DFT results

GGA-PBEsol run on InGa5N6 (Cm) finished: hole effective mass (harmonic mean over directions) = 0.413 m₀
r2SCAN meta-GGA run on CaMg2Bi2 (P-3m1), -1.5% uniaxial strain along [0001] finished: hole effective mass (harmonic mean over directions) = 0.147 m₀, strain energy per atom = 1.320 meV/atom, σ (uniaxial, tension positive) = -0.925 GPa; vs observed: unstrained CaMg2Bi2 (P-3m1): hole mass 0.46 m_e (single crystal, density-of-states mass from room-temperature Seebeck and Hall data)
rev-vdW-DF2 run on SnGeO2 (No. 129) finished: hole effective mass (harmonic mean over directions) = 0.934 m₀
AM05 run on PbCd3Se4 (No. 38) (remark: doubtful: the gap is so narrow that the bands may be inverted) finished: hole effective mass (harmonic mean over directions) = 0.721 m₀
GGA-PBEsol run on zinc silicon arsenide (ZnSiAs2) (No. 122), in the unit cell of CdSiAs2 (remark: doubtful: the gap is so narrow that the bands may be inverted) finished: hole effective mass (harmonic mean over directions) = 0.054 m₀
GGA-PBEsol run on Al2LuLaO6 (No. 155), uniaxially strained by -1% along [0001] finished: hole effective mass (harmonic mean over directions) = 0.916 m₀, strain energy per atom = 1.224 meV/atom, σ (uniaxial, tension positive) = -3.519 GPa
WC run on ZnBa2S3 (No. 62) finished: hole effective mass (harmonic mean over directions) = 0.676 m₀
GGA-PBEsol run on germanium dioxide (GeO2) (No. 20), +1% biaxial strain parallel to (001) (remark: doubtful) finished: hole effective mass (harmonic mean over directions) = 4.059 m₀
SCAN run on Zr2Ca3O7 (No. 139) finished: hole effective mass (harmonic mean over directions) = 1.401 m₀
DFT-LDA run on NbTaLi2O6 (No. 146), [11-20]–[0001] shear strain: +2.25% finished: hole effective mass (harmonic mean over directions) = 1.924 m₀
GGA-PBE run on Zn3HgS2Se2 (Pmm2) (remark: doubtful) finished: hole effective mass (harmonic mean over directions) = 0.221 m₀
PBE+D3(BJ) run on GaAl2InSe6, two-dimensional crystal, both in-plane lattice constants changed by +2.4% finished: hole effective mass (harmonic mean over directions) = 0.570 m₀
PBE+D4 run on Ga4AsP3 (No. 215), uniaxially strained by +2.4% along [110] finished: hole effective mass (harmonic mean over directions) = 0.166 m₀, strain energy per atom = 4.810 meV/atom, σ (uniaxial, tension positive) = 3.019 GPa
GGA-PBEsol run on CuGaW2O8 (C2/c), +2% biaxial strain in the (100) plane finished: hole effective mass (harmonic mean over directions) = 2.119 m₀, strain energy per atom = 6.774 meV/atom, average in-plane stress (σ_xx + σ_yy)/2 (tensile > 0) = 5.311 GPa
GGA-PBEsol run on AlGa2ScO6 (No. 8) (remark: doubtful) finished: hole effective mass (harmonic mean over directions) = 3.550 m₀
SCAN run on ZrPbSr2O6 (No. 225) finished: hole effective mass (harmonic mean over directions) = 1.297 m₀
DFT-LDA run on Na2TaNbO6 (Amm2) finished: hole effective mass (harmonic mean over directions) = 4.180 m₀
GGA-PBEsol run on K3GaF6 (Fm-3m) (remark: doubtful) finished: hole effective mass (harmonic mean over directions) = 5.314 m₀
GGA-PBE run on CuLi3C2O6 (No. 12), at p = 12 GPa (remark: doubtful) finished: hole effective mass (harmonic mean over directions) = 1.986 m₀
PBEsol+U run on InCu2ScO4 (No. 12) (remark: doubtful) finished: hole effective mass (harmonic mean over directions) = 2.990 m₀
r2SCAN meta-GGA run on Ga2InSc2N5 (No. 71) (remark: doubtful) finished: hole effective mass (harmonic mean over directions) = 0.483 m₀
GGA-PBEsol run on ScAl3B2N6 (P1) finished: hole effective mass (harmonic mean over directions) = 0.767 m₀
GGA-PBEsol run on PbSi3C4 (No. 25) finished: hole effective mass (harmonic mean over directions) = 0.664 m₀, Hill shear modulus = 139.3 GPa, E_VRH = 334.5 GPa, Voigt-Reuss-Hill Poisson ratio ν_VRH = 0.201, longitudinal wave speed c_L in a polycrystal = 7.941 km s⁻¹
GGA-PBEsol run on corundum-type gallium oxide, uniaxially strained by -1% along [0001] finished: hole effective mass (harmonic mean over directions) = 1.408 m₀, strain energy per atom = 0.941 meV/atom, σ (uniaxial, tension positive) = -2.790 GPa